First-principles data

At the AM05 level, Ag1 Ga1 Se3 Zn1 (space group Cm) (remark: doubtful: it includes the strain energy of another functional's geometry) shows an E_f of -0.49 eV per atom.

At the OFR2 level, Ti3Fe3CN5 (space group P3m1) (remark: doubtful: it includes the strain energy of another functional's geometry) shows an E_f of -0.86 eV per atom.

At the RPA@r2SCAN level, As1 Cd1 P1 (space group R3m) (remark: doubtful: it includes the strain energy of another functional's geometry) shows an E_f of 0.18 eV per atom.

At the MS0 level, CsCl-type IrGa (space group Pm-3m) shows an E_f of -0.40 eV per atom. In the lab, IrGa (Pm-3m) shows a formation enthalpy of -86.6 kJ/mol (give or take 0.019, by direct synthesis calorimetry).

At the PBEsol level, Cs1 Nb1 S2 (space group P-6m2) shows an E_f of -1.21 eV per atom.

According to LDA, Nb1 Rb3 Se3 Te1 (space group Cc) (remark: doubtful: it includes the strain energy of another functional's geometry) has an E_f of -1.06 eV per atom.

According to MS1, O3 Pd5 S5 (space group Cm) (remark: doubtful: it includes the strain energy of another functional's geometry) has an E_f of -0.23 eV per atom.

According to r2SCAN, ordered Sr0.5Ca0.5O (space group P-3m1) (P-3m1 chemical order, 12% hetero-pairs) has an E_f of -2.96 eV per atom.